| Formula | Symmetry | Case | Functional | Remark | Result | observed |
|---|---|---|---|---|---|---|
| VWGe2Si2 | Amm2, orthorhombic | - | PBEsol | - | bulk modulus 189 GPa | - |
| Co5As | Cmmm | - | LDA+SOC | - | magnetic moment 0.89 μB per atom | - |
| Sc4AsSb2Bi | P2/m, monoclinic | -3.6% (001) biaxial strain | HSE06 | - | calculated band gap 0.00 eV | - |
| HfTiMoCu | P4mm | on the lattice of HfTiMoPd | rSCAN | - | density of states within about 0.2 eV of the Fermi level 0.911 states/eV per atom; mean Fermi velocity 3.586 10⁵ m/s | - |
| Y4ZnSe7 | Cm, monoclinic | - | mBEEF | - | electron effective mass 0.60 electron masses | - |
| TlNa2CsCl4 | P2/m, monoclinic | - | PBEsol | - | bulk modulus 21 GPa | - |
| L10 NiFe | P4/mmm | +1.5% biaxial strain in the (110) plane, other dimensions held | PBEsol | - | magnetic moment 1.62 μB per atom | unstrained NiFe (alloy, Fm-3m): saturation moment per atom 1.64 μB (magnetic induction) |
| AgPt2Ta | I4/mmm, tetragonal | at the lattice parameters of HfPt2Ag | PBEsol | without LO-TO splitting | highest zone-center phonon 174 cm⁻¹ | - |